DFT results

DFT-LDA run on NaLiFe₂F₆ (Amm2, #38) finished: largest local spin magnetic moment μ_spin = 3.638 Bohr magnetons
rev-vdW-DF2 run on Mn2P2S3Se3 (R3), +1% biaxial strain in the (0001) plane finished: largest local spin magnetic moment μ_spin = 4.158 Bohr magnetons, strain energy = 1.511 meV/atom, mean in-plane stress (negative in compression) = 1.191 GPa; vs experiment: unstrained MnPS1.5Se1.5 (alloy, layered rhombohedral, MnPSe3 type, R-3): ordered moment 4.37 μB (for Mn, 15 K, neutron magnetic PDF)
PBE+U run on Gd₃B₂O₆F₃ (C2/c, #15) finished: largest local spin magnetic moment μ_spin = 6.840 Bohr magnetons
PBE+U run on FeSeO₃F (P2₁/c, #14) finished: largest local spin magnetic moment μ_spin = 4.330 Bohr magnetons
HSE03 run on Co3Cu3Cd2N2 (P-4m2), +2.4% biaxial strain in the (001) plane finished: largest local spin magnetic moment μ_spin = 1.696 Bohr magnetons
r2SCAN meta-GGA run on BaSrMnO₄ (Pna2₁, #33) finished: largest local spin magnetic moment μ_spin = 2.650 Bohr magnetons
mBJ run on CaMnO3 (Pnma), spins alternating (010) planes finished: largest local spin magnetic moment μ_spin = 2.490 Bohr magnetons; vs experiment: CaMnO3 (orthorhombic perovskite, Pnma): ordered moment 2.75 μB (for Mn)
DFT (PBE) run on Ca₂Fe₇P₄ (Pmn2₁, #31) finished: largest local spin magnetic moment μ_spin = 2.220 Bohr magnetons
DFT (PBE) run on V₂CrCo₆Ni₃ (R3̄m, #166) finished: largest local spin magnetic moment μ_spin = 1.520 Bohr magnetons
HSEsol run on EuSrAsI (R3m) finished: largest local spin magnetic moment μ_spin = 6.731 Bohr magnetons
r2SCAN meta-GGA run on SrYCo₄O₇ (C2, #5) finished: largest local spin magnetic moment μ_spin = 2.670 Bohr magnetons
PBE+U run on SrNi₂B₂O₇ (C2, #5) finished: largest local spin magnetic moment μ_spin = 2.060 Bohr magnetons
revTPSS run on Mn2SnSi (P-6m2) finished: largest local spin magnetic moment μ_spin = 2.172 Bohr magnetons
BLYP run on Ca2CrNiO6 (P4/mmm) (remark: doubtful) finished: largest local spin magnetic moment μ_spin = 0.756 Bohr magnetons
PBE+U run on Cs₃CuNiO₄ (Cmcm, #63) finished: largest local spin magnetic moment μ_spin = 0.000 Bohr magnetons
PBE+U run on Na₄BiVO₆ (C2/c, #15) finished: largest local spin magnetic moment μ_spin = 1.790 Bohr magnetons
r2SCAN meta-GGA run on Rb₂Cu₃VF₁₀ (C2/m, #12) finished: largest local spin magnetic moment μ_spin = 1.870 Bohr magnetons
DFT (PBEsol) run on HfVSe₄ (R3̄m, #166) finished: largest local spin magnetic moment μ_spin = 1.748 Bohr magnetons
HSE03 run on Pb₃SnRu₂O₉ (P4/mmm, #123) finished: largest local spin magnetic moment μ_spin = 1.083 Bohr magnetons
r2SCAN meta-GGA run on ZnVO₃ (Cmcm, #63) finished: largest local spin magnetic moment μ_spin = 1.031 Bohr magnetons
DFT-LDA run on nickel orthosilicate spinel, spins ferromagnetic finished: largest local spin magnetic moment μ_spin = 1.535 Bohr magnetons; vs experiment: Ni2SiO4 (Pnma): ordered moment 2.03 μB (for Ni, 2 K, neutron powder diffraction)
r2SCAN meta-GGA run on VTaO₄ (Cmc2₁, #36) finished: largest local spin magnetic moment μ_spin = 1.914 Bohr magnetons
r2SCAN meta-GGA run on MnSbO₄ (C222₁, #20) finished: largest local spin magnetic moment μ_spin = 3.800 Bohr magnetons
DFT (PBE) run on alpha-ferrous sulfate, +2.4% uniaxial strain along [100] finished: largest local spin magnetic moment μ_spin = 3.344 Bohr magnetons, strain energy = 1.891 meV/atom; vs experiment: unstrained FeSO4 (orthorhombic, Cmcm): ordered moment 4.1 μB (for Fe, 4.2 K)